CrSn<sub>2</sub>NbO<sub>6</sub> (space group R3)
functional: r²SCAN+rVV10
volume: 15.4 Å³ per atom

LiBiF<sub>4</sub> (space group I4<sub>1</sub>/a)
functional: r²SCAN+U
volume: 13.0 Å³ per atom
lab value: volume = 13.25 Å³/atom (diffraction)

TlAuSe<sub>2</sub> (space group P4/mbm)
functional: HSE06
volume: 28.4 Å³ per atom

YZrNS<sub>2</sub> (space group Fddd)
functional: r2SCAN
volume: 20.6 Å³ per atom